Simulation summary

Crystal  Symmetry  System  Theory  Calculated direct band gap [eV]  measured
Al2InN4Y  Cm  -  DFT-r2SCAN  2.418  -
BaHf2O6Sr  Fm-3m  -  DFT-PBE  3.720  -
CsN3 (caesium azide)  P4/mmm  -  HSE06@PBE  5.111  -
GaN4Sc3  Pmm2  under 2 GPa pressure  DFT-HSE06  2.400  -
B5Al3N8  P3m1  -  DFT-PBEsol  4.942  -
SiGe  P3m1  -  DFT-r2SCAN  0.880  -
W3MoTe8  P-6m2  -3% biaxial strain in the (0001) plane  HSE06@PBE  1.508  -
ZrSe2 (zirconium(IV) selenide)  Pca2_1  under 7.5 GPa pressure  DFT (LDA)  0.636  ZrSe2 (P-3m1) at ambient pressure: smallest direct gap = 1.61 eV
ClHgI  P-4m2  +1.5% [100]/[001] shear strain  GW (G0W0@PBE)  1.483  -
GeN8Si5  Pm  -1.6% isotropic strain within the (010) plane  HSE06@PBE  5.794  -
BN (boron nitride)  Fmm2  [001] axis strained uniaxially by -3%  rev-vdW-DF2  4.588  BN (hexagonal (layered), P63/mmc): smallest direct gap = 6.42 eV (film, 300 K, photocurrent excitation spectroscopy)
NbO10PTa2  Pmm2  -  PBE0  3.080  -
Mg2ZnS3  P3m1  -  DFT-PBE  2.534  -
SrCaPCl  P4/mmm  -  DFT-HSE06  0.782  -
beta-germanium(IV) nitride  P6_3/m  -  PBE0@PBE  4.174  -
BiSbSeTe2  -  nanosheet, uniaxial ε = +3% along the shortest lattice translation  HSE06@PBE  1.321  -
LuO14Sc5Ta2  C2  +2.4% isotropic strain within the (001) plane  DFT-PBE  3.485  -
AlLa2O6Sc  P4/mmm  lattice fixed to that of La2GaAlO6  DFT-PBE  2.990  -
AlIn3P4  P-43m  -  DFT-PBE  1.003  AlIn3P4 (alloy, P63mc): band gap = 2.05 eV (nanostructure, 300 K, cathodoluminescence)
BiNaO2  C2/c  -  HSE06@PBE  1.969  -
InSbSTe2  -  sheet  HSE06@PBE  1.377  -
AgRb5Te3  P-62m  lattice fixed to that of K5AgTe3  DFT (LDA)  1.092  -
AlGa2N3  P3m1  -  DFT (LDA)  2.095  AlGa2N3 (alloy, P63mc): band gap = 4.09 eV (film, photoluminescence peak)
hexagonal LaCl3  P63/m  -2.4% biaxial strain in the (0001) plane  DFT (LDA)  4.077  unstrained LaCl3 (P63/m): band gap = 7.0 eV
CsCl-type CsF  Pm-3m  -  DFT-r2SCAN  6.735  -
Pb2SeSnTe2  P-3m1  -  DFT-HSE06  0.741  -
LaLuO6Sc2  R3  lattice fixed to that of LaSc2BiO6  DFT-HSE06  5.747  -
Pt2S6Sn  P-31m  +2% isotropic strain within the (0001) plane  HSE06@PBE  1.310  -
brownmillerite barium indium oxide  -  [100] axis strained uniaxially by -2.25%  HSE06@PBE  2.349  Ba2In2O5 (Ima2): optical gap = 2.94 eV (at an unstated temperature, by diffuse reflectance spectroscopy, on a polycrystal)
GaLiP2Sr  I-4m2  uniaxial strain ∥ [110]: +2%, transverse dimensions constant  GW (G0W0@PBE)  1.388  -
Cd3S2Se  P-3m1  -  SCAN  0.836  -
rock-salt LiCl  Fm-3m  -  GW (G0W0@PBE)  9.100  band gap = 9.4 eV (rock salt, mostly low-temperature values)